DFT results

Q: What does HSE06 give for the (110) surface of tetragonal HgSb2 (#141) (8.2 Å film)?
A: The calculated band gap is 0.8 eV.

Q: What does HSE06 give for the (010) surface of monoclinic Y4Co4Ga (#12) (4.0 Å film)?
A: The calculated band gap is 0.0 eV.

Q: What does PBEsol give for the (110) surface of cubic MgRhCoSi (#216) (4.1 Å film)?
A: The calculated band gap is 0.0 eV.

Q: What does OFR2 give for AuCu3-type YTl3?
A: The calculated band gap is 0.0 eV.
When it is measured, the band gap is 0 eV (L1_2, a metal, no gap).

Task: estimate the HSEsol result for rhombohedral PtCu6 (#148).
Answer: calculated band gap 0.0 eV

Task: estimate the HSE06 result for the (11-20) surface of trigonal CsYCdBr6 (#149) (14.3 Å film).
Answer: calculated band gap 4.3 eV

Task: estimate the HSEsol result for tetragonal Mg5Ta4 (#139).
Answer: calculated band gap 0.0 eV

Q: What does HSE06 give for Cs2CaH4 (I4/mmm)?
A: The calculated band gap is 4.1 eV.

Task: estimate the HSE06 result for a (11-20) film of HfTe (about 7 Å thick, with Se for the outermost Te).
Answer: calculated band gap 0.3 eV

Task: estimate the BEEF-vdW result for a (100) film of ScPd7Ge2 (about 8 Å thick (on the ordered crystal's own axes), with Ni for the outermost Pd).
Answer: calculated band gap 0.0 eV

Q: What does HSE06 give for the (11-20) surface of rhombohedral Ag6Al (#148) (7.6 Å film)?
A: The calculated band gap is 0.0 eV.

Q: What does r²SCAN+rVV10 give for AlB5N6 (P-62m)?
A: The calculated band gap is 4.4 eV.

Task: estimate the LDA (VWN) result for anti-CdCl2-type Cs2O (R-3m).
Answer: calculated band gap 0.8 eV
Measurements on Cs2O (R-3m) find a band gap of 2.0 eV (approximate).

Task: estimate the HSE06 result for the (110) surface of tetragonal Ag3Cu2 (#139) (7.9 Å film).
Answer: calculated band gap 0.0 eV

Task: estimate the HSE06 result for VMoO5 (Cm).
Answer: calculated band gap 0.0 eV
Experimentally, VMoO5 (P4/n) has a band gap of 1.6 eV (photoacoustic spectroscopy).

Q: What does HSE06 give for orthorhombic Nb6Mo2CoNi3Cu4 (#42)?
A: The calculated band gap is 0.0 eV.

Task: estimate the HSE06 result for monoclinic Rb2H2Te (#15).
Answer: calculated band gap 3.8 eV

Task: estimate the PBEsol+DMFT result for the (110) surface of tetragonal NbRu2Fe (#123) (4.4 Å film).
Answer: calculated band gap 0.0 eV

Task: estimate the HISS result for the (100) surface of tetragonal SrPdAuSi2 (#119) (4.3 Å film).
Answer: calculated band gap 0.0 eV

Q: What does HSE06 give for orthorhombic HfAuIn (#63)?
A: The calculated band gap is 0.0 eV.

Q: What does HISS give for the (11-20) surface of rhombohedral LaZnPS (#166) (6.5 Å film)?
A: The calculated band gap is 2.1 eV.

Q: What does r²SCAN give for the (110) surface of tetragonal Ta5Mo4Pt (#123) (6.8 Å film)?
A: The calculated band gap is 0.0 eV.

Task: estimate the HISS result for the (100) surface of monoclinic NiPS (#14) (11.0 Å film).
Answer: calculated band gap 0.0 eV

Q: What does HISS give for Ca2Ru2BC (P4mm)?
A: The calculated band gap is 0.0 eV.